First-principles data

Task: estimate the rVV10 result for C5 Fe1 O5 in C2/c, no. 15 (under 4.5 GPa).
Answer: volume 12.5 Å³/atom
Measurements on C5 Fe1 O5 (C2/c) at ambient pressure find a volume of 16.01 Å³/atom (diffraction).

Q: What does PET-MAD-S 1.6 (machine-learned potential) give for HgSe in P3221 (+0.8% uniaxial strain along [1-100])?
A: The volume is 28.1 Å³/atom.
As measured, unstrained HgSe (F-43m) has a volume of 28.15 Å³/atom (diffraction).

Q: What does r2SCAN give for Ge6 Se5 Te1 in C2/m, no. 12 (under 4 GPa)?
A: The volume is 21.6 Å³/atom.

Task: estimate the HSE06 result for CsNa2P in R3m.
Answer: volume 34.9 Å³/atom

Task: estimate the SG4 result for Al4 Co1 Ir1 Pt2 in Cmmm, no. 65.
Answer: volume 13.4 Å³/atom

Q: What does r2SCAN+D3(BJ) give for simple cubic P (under 10 GPa)?
A: The volume is 13.2 Å³/atom.
Measurements on P (Cmce) at ambient pressure find a volume of 19.03 Å³/atom (293 K, diffraction).

Q: What does LDA give for ZrPd2Co in P4/mmm?
A: The volume is 14.2 Å³/atom.

Task: estimate the HSE06+D3 result for C₁₀H₁₀F₆BrN₂P in C2/m, no. 12.
Answer: volume 11.8 Å³/atom

Task: estimate the r2SCAN result for Co1 Ni2 Rh1 Ru2 in Cm, no. 8 (remark: doubtful).
Answer: volume 12.3 Å³/atom

Task: estimate the rev-vdW-DF2 result for O1 S8 in Pca2₁, no. 29.
Answer: volume 23.0 Å³/atom
Measurements on it find a volume of 23.66 Å³/atom (diffraction).

Task: estimate the MACE-MPA-0 (machine-learned potential) result for Cu6S3Se2Te in R3m.
Answer: volume 20.1 Å³/atom

Task: estimate the PBEsol result for Ba2 Ca1 O1 P2 Sr1 in Immm, no. 71.
Answer: volume 26.3 Å³/atom

Q: What does r2SCAN give for Au1 B4 Mg1 in P6/mmm, no. 191?
A: The volume is 9.9 Å³/atom.

Task: estimate the PET-OMat-S (machine-learned potential) result for Al3 As4 Ga4 N3 in Imm2, no. 44 (biaxially strained by +2% in the (010) plane).
Answer: volume 18.0 Å³/atom

Q: What does SevenNet-l3i5 (machine-learned potential) give for 6H-ZnS in P63mc?
A: The volume is 20.2 Å³/atom.
When ZnS (4-layer polytype, P63mc) is measured, the volume is 19.81 Å³/atom (diffraction).

Q: What does PBEsol give for Ge4 Ni4 Ti3 in Immm, no. 71 (under 9 GPa)?
A: The volume is 12.9 Å³/atom.

Q: What does PBEsol give for Se2 Tl1 Yb1 in P6₃/mmc, no. 194?
A: The volume is 26.9 Å³/atom.

Task: estimate the HSE06 result for zircon-type ScVO₄ in I4₁/amd, no. 141.
Answer: volume 11.7 Å³/atom
In experiments on it, the volume is 11.72 Å³/atom (diffraction).

Task: estimate the PBEsol result for KGaGeO4 in I-4 (-3% uniaxial strain along [110]).
Answer: volume 16.2 Å³/atom

Task: estimate the SevenNet-l3i5 (machine-learned potential) result for O2 Sc3 Sn1 in P6₃/mmc, no. 194.
Answer: volume 15.6 Å³/atom

Task: estimate the PBEsol result for In6 Mg1 Sc1 in P4/mmm, no. 123.
Answer: volume 22.9 Å³/atom

Task: estimate the PBEsol result for IrPt6Ag3 in P3m1.
Answer: volume 15.3 Å³/atom

Q: What does PBEsol give for O1 Sc2 Sn1 in P6₃/mmc, no. 194?
A: The volume is 16.3 Å³/atom.

Task: estimate the PET-OMat-S (machine-learned potential) result for Cd1 Pb2 Se1 Te2 in I4/mmm, no. 139.
Answer: volume 32.4 Å³/atom